Simulation summary

compound, space group, method, atomic volume [Å³/atom], expt.
trigonal sodium titanium oxide (Na₂Ti₄O₉), P3̄c1, DFT-PBEsol, 11.4, -
Ca6PtGa2, P-62m, DFT (r2SCAN), 28.6, -
TiSiSb, P4/nmm, DFT (r2SCAN), 17.9, -
monoclinic nickel niobium sulfide (NiNb₇S₁₆), P2₁/m, r2SCAN+rVV10, 19.4, -
orthorhombic osmium beryllium silicide (OsBeSi), Pnma, DFT (r2SCAN), 11.4, -
orthorhombic Rh₂PtIn₃ intermetallic, Immm, DFT (r2SCAN), 16.8, -
cubic calcium zinc antimonide (Ca₃Zn₃Sb₄), I4̄3d, DFT (r2SCAN), 24.6, -
tetragonal thallium gold sulfide (TlAuS₂), P42₁2, DFT (r2SCAN), 25.4, -
monoclinic indium gallium arsenide (In₄GaAs₅), C2, hybrid DFT (HSE06), 27.3, -
monoclinic Ag₂Hg₂SiSe₂S₃, C2, DFT (r2SCAN), 24.4, -
tetragonal CdIn₂GeN₄, I4̄2m, DFT (r2SCAN), 14.3, -
monoclinic ReCo₃Ge₅Te₃, Pc, DFT (r2SCAN), 18.5, -
CsNO3, R-3c, r2SCAN+rVV10, 22.4, CsNO3 (P31): volume = 18.00 Å³/atom (diffraction)
trigonal RaAg₂GeS₄, P3₁21, r2SCAN+rVV10, 24.7, -
Yb3Ga2Si3O12, Ia-3d, DFT (r2SCAN), 11.0, -
orthorhombic titanium nickel silicide (Ti₃Ni₄Si₄), Immm, DFT (r2SCAN), 12.8, -